We ran PET-OMat-S (machine-learned potential) on ordered In0.5Ga0.5As0.5P0.5 (Cm) ((010) biaxial strain, ε = -1%) and found that its strain energy is 1.916 meV atom⁻¹ and its half-trace of the in-plane stress tensor (compression negative) is -1.235 GPa.
When a sheet of WTe2 (+1.6% biaxial strain in its plane) is calculated with PBEsol, the average distance from each atom to its closest neighbor is 2.722 angstrom, the thickness t measured between outermost atomic centres is 3.582 angstrom, the minimum first-shell coordination distance d_min of Te is 2.722 angstrom and the longest Te–X distance (X = first-shell neighbor) is 2.722 angstrom.
When CrNiAs (P-62m) ((0001) biaxial strain, ε = -1.2%) is calculated with PBE, the spin polarization around the Fermi energy is 46.56 %, the largest atomic spin magnetic moment is 2.752 μ_B and the half-trace of the in-plane stress tensor (compression negative) is -2.406 GPa. When unstrained CrNiAs (P-62m) is measured, the ordered moment is 1.25 μB (powder, for Cr, neutron diffraction).
We ran MACE-MPA-0 (machine-learned potential) on HfZr2Nb2O10 (R-3m) and found that its V/N is 11.0 Å³ per atom.
We ran r²SCAN on AlB2-type NbB2 (ε_[0001] = +1%, uniaxial) and found that its density of electronic states g(E) within roughly 0.2 eV on either side of the Fermi level is 0.337 states/eV per atom, its avg. Fermi velocity vF is 8.524 10⁵ m/s, its strain energy is 1.052 meV atom⁻¹ and its stress along the uniaxial loading direction (positive for tension) is 3.524 GPa.
We ran PBE on Ba2TiTaO6 (P4/mmm) and found that its V/N is 13.6 Å³ per atom.
We ran PBE on ZnSnO3 (Pnma) (on the lattice of CdSnO3) and found that its hole eff. mass (directional harmonic avg.) is 2.272 m₀.
When B3NP2 (P3m1) (ε_[11-20] = -0.75%, uniaxial) is calculated with HSE06@PBE, the calculated direct band gap is 1.391 eV.